[r2SCAN-L] C28H14I2N4 in P-1 (remark: doubtful: the gap is so narrow that the bands may be crossed or inverted): calculated band gap = 0.09 eV
[BLYP] BaSr3Hf4O12 in Amm2: calculated band gap = 3.96 eV
[sX-LDA] BiAs2InSe2Te4 in Pm, +3% biaxial strain in the (001) plane, other dimensions held: calculated band gap = 0.42 eV
[HSE] TiZrHf2O8 in C2/m: calculated band gap = 4.13 eV
[HSE12s] AlB2-type niobium diboride in P6/mmm, biaxial ε_∥ = +1.2%, (10-10) plane: calculated band gap = 0.00 eV [experiment: unstrained NbB2 (P6/mmm): band gap 0 eV (a metal, no gap)]
[LDA+SOC] TaPt6Sn in P4/mmm: calculated band gap = 0.00 eV
[HSEsol] SrGeF in R-3m: calculated band gap = 1.20 eV
[TASK] LaNaRb2F6 in I4/m: calculated band gap = 8.69 eV
[HSE] Sn2Ge5Se3Te4 in Cm, +3% biaxial strain in the (100) plane, other dimensions held: calculated band gap = 0.39 eV
[r²SCAN] CuAlCo5 in I4mm, biaxial ε_∥ = +0.8%, (001) plane: calculated band gap = 0.00 eV
[rVV10] GeBi2Te4 in R-3m, -1% biaxial strain in the (10-10) plane: calculated band gap = 0.45 eV [experiment: unstrained GeBi2Te4 (R-3m): band gap 0.23 eV]
[TM] SnAgGe2Te4 in P2/m, uniaxial strain ε = -0.75% along [010]: calculated band gap = 0.00 eV
[GGA-PBEsol] BeNaKGeCl6 in R3: calculated band gap = 3.97 eV
[r²SCAN] Al8PAs5Sb2 in R3m, +0.5% biaxial strain in the (11-20) plane: calculated band gap = 0.70 eV
[HISS+SOC] C8H8O2Te2 in P-1, at 6 gigapascals: calculated band gap = 0.00 eV
[r²SCAN] MoSi2-type AlCr2, at 4 gigapascals: calculated band gap = 0.00 eV